{"formula": "Pb3ZnTaP4", "sg": "P-43m", "case": "at 8 GPa", "xc": "GGA-PBEsol", "cell length a [Å]": 5.992, "volumetric mass density [g/cm³]": 7.655, "mean nearest-neighbour (NN) spacing [Å]": 2.503, "⟨d_NN⟩ (Zn site, 10-fold coordination) [Å]": 2.951}
{"formula": "diamond-structure Pb", "measured": "Pb (Fm-3m): volume 30.33 Å³/atom (diffraction)", "xc": "r²SCAN", "V/N [A^3/atom]": 41.6}
{"formula": "monoclinic ordered Ga0.75Al0.25N", "sg": "#8", "case": "+2.4% strain along [001], no Poisson relaxation", "measured": "Ga0.75Al0.25N (alloy, P63mc): band gap 3.95 eV (film, 106 nm, 300 K, spectroscopic ellipsometry)", "xc": "HSE06@PBE", "computed E_g (direct) [eV]": 3.504}
{"formula": "A15 Ta3Au", "sg": "Pm-3n", "case": "-0.75% biaxial strain in the (001) plane", "xc": "LDA", "density of states N(E) averaged over approximately E_F ± 0.2 eV [states/eV per atom]": 1.327, "strain energy per atom [meV per atom]": 3.026, "half-trace of the in-plane stress tensor (compression negative) [GPa]": -4.049}